monoclinic ordered Rb0.5Na0.5Br3 [#10] | HSE06 | calculated least direct gap 3.23 eV
cubic Bi1 F6 H3 [#200] | HSE06 | calculated least direct gap 7.34 eV | density 5.67 g/cm³ | energy above competing phases 75 meV/atom
monoclinic B1 H4 I1 O4 [#4] | r2SCAN+D4 | calculated least direct gap 2.35 eV
monoclinic Cd3 Cs1 Na1 O4 [#8] | HSE06 | calculated least direct gap 1.98 eV | density 5.83 g/cm³ | energy above competing phases -5 meV/atom
triclinic In2 S3 Si1 [#2] | HSE06 | calculated least direct gap 2.08 eV
hexagonal Cs1 Lu1 O2 [#194] | r²SCAN | calculated least direct gap 3.36 eV
orthorhombic B3 Dy2 Na3 O9 [#38] | HSE06 (remark: 4f levels left out) | calculated least direct gap 5.64 eV
tetragonal C4 N4 Pt1 Zn1 [#119] | HSE06 | calculated least direct gap 3.79 eV
monoclinic Cl2 Nb1 O1 [#5] | HSE06 | calculated least direct gap 1.88 eV
orthorhombic Cu2 S1 [#63] | HSE06 | calculated least direct gap 1.71 eV | density 5.13 g/cm³ [measured: Cu2 S1 (monoclinic low chalcocite, P21/c): smallest direct gap 1.47 eV (nanostructure, film, UV-visible reflectance); Cu2 S1 (rhombic, P21/c): density 5.6 g/cm³ (288 to 298 K)]
rhombohedral K2 O4 Pd3 [#166] | HSE06 | calculated least direct gap 3.13 eV
orthorhombic Ge1 La1 Na1 Se4 [#23] | HSE06 | calculated least direct gap 1.58 eV
MgGaBr3 [R-3] | HSE06 | calculated least direct gap 4.03 eV
cubic Cl6 Cs2 Se1 [#225] | r2SCAN+rVV10 | calculated least direct gap 2.91 eV
hexagonal ordered Ge0.5Si0.5As [#194] | HSE06 | calculated least direct gap 1.59 eV
Ruddlesden-Popper Ba2SnO4 [I4/mmm] | HSE06 | calculated least direct gap 4.82 eV
RbNaF2 [R-3m] | HSE06 | calculated least direct gap 7.97 eV
α-LiAlO2 [R-3m] | r²SCAN | calculated least direct gap 7.60 eV
tetragonal Al3 Li5 P2 Si2 [#115] | HSE06 | calculated least direct gap 0.95 eV | density 1.95 g/cm³ | energy above competing phases 24 meV/atom
AgZnScSe3 [R3m] | HSE06 | calculated least direct gap 1.86 eV
orthorhombic Al1 S3 Y1 [#40] | HSE06 | calculated least direct gap 3.28 eV
Ba3Hf3O6(BO3)2 [P-62m] | HSE06 | calculated least direct gap 5.45 eV
LiHfON [Pmmn] | HSE06 | calculated least direct gap 1.96 eV | calculated band gap with spin-orbit coupling 1.84 eV | density 8.56 g/cm³ | energy above competing phases 27 meV/atom
triclinic Cs1 S3 Sn1 [#2] | HSE06 | calculated least direct gap 2.87 eV [measured: band gap 2.44 eV (triclinic)]